DFT results

Within GGA-PBEsol, orthorhombic Ti-Mo-Ni-Pt compound TiMo$_5$NiPt (#25) (on the lattice of TiTa5NiPt) is found to have a density of electronic states g(E) within roughly 0.2 eV on either side of the Fermi level of 1.269 states/eV per atom.
In experiments on Cu2ZnSnS4 (I-4), the volume is 20.02 Å³/atom (293 K, diffraction). Within GGA-PBEsol, wurtzstannite CZTS is found to have an average volume per atom of 19.5 Å³/atom.
Within r²SCAN, triclinic Sr$_4$PSbICl (#1) is found to have a m$_h$* (harmonic average over directions) of 0.588 m₀ and a relative energy vs. P2/m ordering of 6.049 meV/atom.
Within rev-vdW-DF2, 1T-VS2 (P-3m1) (at 3 GPa) is found to have an average volume per atom of 15.8 Å³/atom.
trigonal Li-Th-Bi compound Li$_2$ThBi$_2$ (#164) was studied in TM, where its conduction-band effective mass equals 0.34 m₀.
Within GGA-PBEsol, Au2SnSb (R-3m) is found to have an average volume per atom of 22.5 Å³/atom.
orthorhombic Co-Ni compound CoNi (#51) (at 20 GPa) was studied in HSE12, where its calculated energy gap equals 0.00 eV.
monoclinic Ti-Co compound TiCo$_5$ (#8) was studied in EAM (force field), where its incompressibility equals 165 GPa.